Simulation summary

At the rMS-RPBEl level, Cl4F2K2Mn [I4/mmm] shows a max. atomic spin moment ms of 2.895 Bohr magnetons.
At the r2SCAN+D3(BJ) level, CdLa2VO6 [R-3] shows a max. atomic spin moment ms of 0.827 Bohr magnetons.
At the HISS level, Li3CeBi2 [P-3m1] (+0.75% biaxial strain in the (10-10) plane) shows a max. atomic spin moment ms of 1.008 Bohr magnetons, a strain energy of 0.730 meV/atom and an avg. in-plane stress (+ = tension) of 0.648 GPa.
At the r2SCAN+rVV10 level, 2H-VSe2 [P63/mmc] shows a max. atomic spin moment ms of 1.118 Bohr magnetons.
According to hybrid DFT (HSE06), Ba2IrO6Zn [Fm-3m] ((001)-plane biaxial strain: -1%) (remark: not the ground state) has a max. atomic spin moment ms of 1.398 Bohr magnetons, a strain energy of 1.505 meV/atom and an avg. in-plane stress (+ = tension) of -1.854 GPa.
At the DFT (LDA) level, CoNbO3 [R-3] (remark: not the ground state) shows a max. atomic spin moment ms of 1.946 Bohr magnetons.
According to EV93, Rb2VF4 [I4/mmm] (-0.5% biaxial strain in the (001) plane) has a max. atomic spin moment ms of 2.691 Bohr magnetons.
At the DFT (r2SCAN) level, ilmenite TiNiO3 [R-3] (remark: not the ground state) shows a max. atomic spin moment ms of 1.656 Bohr magnetons. As measured, it has an ordered moment of 2.25 μB (powder, for Ni, neutron diffraction).
According to hybrid DFT (HSE06), F6FeLi [R-3] (strained +3.6% in shear between [0001] and [11-20]) has a max. atomic spin moment ms of 2.594 Bohr magnetons, a strain energy of 0.787 meV/atom and a shear stress component of 0.579 GPa.
According to MS-B86bl, nickel germanate [Fd-3m] (at 4 gigapascals) has a max. atomic spin moment ms of 1.651 Bohr magnetons. Experimentally, Ni2GeO4 (spinel, Fd-3m) at ambient pressure has an ordered moment of 2.2 μB (for Ni, neutron diffraction).
At the WC level, CaMnSiCO6 [R3] shows a max. atomic spin moment ms of 4.397 Bohr magnetons.
At the DFT (LDA) level, C2CdNiO6 [R-3] ((0001)-plane biaxial strain: -2%) shows a max. atomic spin moment ms of 1.552 Bohr magnetons.